Calculated properties

Within MACE-MPA-0 (machine-learned potential), B8As3PSb4 (I-4m2) is found to have a polycrystalline longitudinal elastic wave velocity v_l of 6.120 km s⁻¹, a shear sound speed (polycrystalline) of 3.141 km s⁻¹ and a θ_D from the mean sound velocity of 417.9 K. Al₄AsP₃ (Cm, No. 8) was studied in GFN1-xTB (tight binding), where its polycrystalline longitudinal elastic wave velocity v_l equals 6.593 km s⁻¹, its shear sound speed (polycrystalline) equals 3.640 km s⁻¹ and its θ_D from the mean sound velocity equals 434.7 K. zinc-blende CdTe (F-43m) was studied in DFT (PBEsol), where its polycrystalline longitudinal elastic wave velocity v_l equals 3.209 km s⁻¹, its shear sound speed (polycrystalline) equals 1.544 km s⁻¹ and its θ_D from the mean sound velocity equals 159.2 K. In experiments on CdTe (F-43m), the longitudinal speed of sound is 3.08 km/s, the transverse speed of sound is 1.7 km/s (zincblende, 300 K) and the Debye temperature is 162 K (cubic, 300 K). Within optB88-vdW, diamond cubic silicon is found to have a polycrystalline longitudinal elastic wave velocity v_l of 8.715 km s⁻¹, a shear sound speed (polycrystalline) of 5.278 km s⁻¹ and a θ_D from the mean sound velocity of 635.0 K. As measured, it has a longitudinal speed of sound of 8.97 km/s, a transverse speed of sound of 5.4 km/s and a Debye temperature of 625 K (approximate value). Ga₄InAlN₆ (Cm, No. 8) was studied in MACE-MPA-0+D3(BJ) (machine-learned potential), where its polycrystalline longitudinal elastic wave velocity v_l equals 7.044 km s⁻¹, its shear sound speed (polycrystalline) equals 4.025 km s⁻¹ and its θ_D from the mean sound velocity equals 583.9 K. Within PET-OMAD-S (machine-learned potential), cubic scandium mononitride is found to have a polycrystalline longitudinal elastic wave velocity v_l of 9.687 km s⁻¹, a shear sound speed (polycrystalline) of 6.107 km s⁻¹ and a θ_D from the mean sound velocity of 896.1 K. As measured, it has a Debye temperature of 721 K. cubic stannic oxide (Pa-3, No. 205) was studied in DFT-LDA, where its polycrystalline longitudinal elastic wave velocity v_l equals 6.914 km s⁻¹, its shear sound speed (polycrystalline) equals 3.888 km s⁻¹ and its θ_D from the mean sound velocity equals 583.2 K. As measured, SnO2 (P42/mnm) has a longitudinal speed of sound of 7.05 km/s and a Debye temperature of 555 K (single crystal, from elastic constants, from ultrasonic elastic constants). As measured, SnO2 (cassiterite, P42/mnm) has a transverse speed of sound of 3.4 km/s. Within PET-OMat-S (machine-learned potential), Cu (Fm-3m) is found to have a polycrystalline longitudinal elastic wave velocity v_l of 4.848 km s⁻¹, a shear sound speed (polycrystalline) of 2.337 km s⁻¹ and a θ_D from the mean sound velocity of 343.8 K. In the lab, it shows a longitudinal speed of sound of 4660 m/s (ultrasonic), a transverse speed of sound of 2325 m/s (298 K, annealed) and a Debye temperature of 315 K (3-layer polytype, calorimetric, fitted where Cm = half of 3R). Within DFT (PBE), rock-salt sodium fluoride is found to have a polycrystalline longitudinal elastic wave velocity v_l of 5.610 km s⁻¹, a shear sound speed (polycrystalline) of 3.302 km s⁻¹ and a θ_D from the mean sound velocity of 464.1 K. Experiment gives it a longitudinal speed of sound of 5.67 km/s (298 K), a transverse speed of sound of 3.323 km/s (NaCl structure, polycrystal, derived from elastic constants and density, VRH average) and a Debye temperature of 492 K (NaCl structure, from elastic constants, near 0 K). Within DFT-LDA, cubic gallium(III) phosphide is found to have a polycrystalline longitudinal elastic wave velocity v_l of 6.242 km s⁻¹, a shear sound speed (polycrystalline) of 3.647 km s⁻¹ and a θ_D from the mean sound velocity of 445.7 K. As measured, GaP (F-43m) has a longitudinal speed of sound of 6.32 km/s (298 K), a transverse speed of sound of 3.75 km/s and a Debye temperature of 436 K (calorimetric, low-temperature limit).